DFT (PBEsol) gives MnCo3 (Pm-3m) a bulk modulus of 188 GPa.
MACE-MPA-0+D3(BJ) (machine-learned potential) gives ε-InSe a bulk modulus of 27 GPa. Experiment gives InSe (phase not stated) a bulk modulus of 24 GPa.
DFT (PBE) predicts that Cd6S3Se2Te (P31m) has a bulk modulus of 47 GPa.
DFT (PBEsol) predicts that layered hexagonal ScN (starting prototype: wurtzite) has a bulk modulus of 172 GPa. In experiments on ScN (Fm-3m), the bulk modulus is 221 GPa (powder, synchrotron XRD in a diamond anvil cell to 53.9 GPa).
PET-OMat-S (machine-learned potential) predicts that In3GaBr3 (Pm-3m) has a bulk modulus of 30 GPa.
PET-OMAD-S (machine-learned potential) gives In3PAs2 (P3m1) a bulk modulus of 56 GPa.
PET-OMAD-S+D3(BJ) (machine-learned potential) gives Hf2TiS3Se3 (P3m1) a bulk modulus of 48 GPa.
DFT (PBEsol) gives PbBrI (F-43m) (at 4 GPa) a bulk modulus of 51 GPa.
MACE-MPA-0 (machine-learned potential) gives Pb2AlNbO6 (P4/mmm) a bulk modulus of 166 GPa.
DFT (PBEsol) predicts that ordered AlP0.5As0.5 (P-4m2) has a bulk modulus of 79 GPa.
r2SCAN+D3(BJ) gives LaIn3 (Pm-3m) a bulk modulus of 58 GPa.
PET-OMat-S (machine-learned potential) predicts that Ba2LaTi3O9 (P-3m1) has a bulk modulus of 169 GPa.
MACE-MPA-0 (machine-learned potential) predicts that HfSiO4 (Cmmm) has a bulk modulus of 230 GPa.
DFT (PBEsol) predicts that Pb2SbF (P4/mmm) (fixed Ba2SbF cell) has a bulk modulus of 15 GPa.
MACE-MPA-0 (machine-learned potential) predicts that LiSbTe2 (R-3m) has a bulk modulus of 28 GPa.
DFT (PBE) predicts that LiNbO3-type MgTiO3 (R3c) has a bulk modulus of 156 GPa. In the lab, MgTiO3 (R-3) shows a bulk modulus of 161 GPa (single crystal, high-pressure single-crystal X-ray diffraction).
DFT (PBEsol) predicts that fcc Au has a bulk modulus of 175 GPa. In the lab, it shows a bulk modulus of 173.2 GPa (fcc, 293 K).
rigid-ion Morse (force field) predicts that Zr3GeO8 (Pmmm) has a bulk modulus of 268 GPa.
PET-OMat-S (machine-learned potential) gives TaNbTiN3 (P-62c) a bulk modulus of 272 GPa.
rev-vdW-DF2 predicts that BC8 C has a bulk modulus of 383 GPa. Experimentally, C (diamond, Fd-3m) has a bulk modulus of 442 GPa (isothermal).
PBE+D3(BJ) predicts that TiPtS4 (P-3m1) has a bulk modulus of 49 GPa.
PET-OMat-S (machine-learned potential) gives CoCu2Al (R-3m) a bulk modulus of 139 GPa.
DFT (PBE) gives GaAlPSb (P3m1) (fixed GaAlAsSb cell) a bulk modulus of 42 GPa.
r2SCAN+rVV10 gives WSeTe (P6_3mc) a bulk modulus of 47 GPa.